compound & space group & system & method & SCPH lowest static phonon frequency of the superlattice at 300 K with an interatomic potential corrected to the r2SCAN level [cm⁻¹] & lowest static phonon frequency among unit-cell-doubling modes at 300 K from SCPH using an r²SCAN-corrected interatomic potential [cm⁻¹] & static ω(Γ) of the lowest optical branch at T = 300 K (SCPH, ML potential corrected to r2SCAN) [cm⁻¹] & degree of anharmonicity at 300 K with zero-point vibrations included (SCPH, ML potential corrected to r2SCAN) & volume at 300 K from SCPH with an r2SCAN-corrected machine-learned potential [Å³ per atom] & SCPH phonon free energy at 300 K using a machine-learned potential corrected to r2SCAN [meV per atom] & experimental value \\
\hline
Lu3Sc2Ge3 & P63/mcm & temperature: 300 & self-consistent phonons (a learned potential corrected by r2SCAN, on DFT's structure as the potential relaxed it when warm) & 36 & 51 & 65 & 0.15 & 21.78 & -32.5 & - \\
CuBe & P213 & temperature: 300 & self-consistent phonons (a learned potential corrected by r2SCAN, on DFT's structure as the potential relaxed it when warm) & 67 & 94 & 137 & 0.23 & 9.95 & 24.2 & CuBe (Pm-3m): volume 9.82 Å³/atom (diffraction) \\
tetragonal Nb$_4$HfC$_4$N & I4/mmm, no. 139 & temperature: 300 & self-consistent phonons (a learned potential corrected by r2SCAN, on DFT's structure as the potential relaxed it when warm) & 55 & 55 & 104 & 0.20 & 11.46 & 41.7 & - \\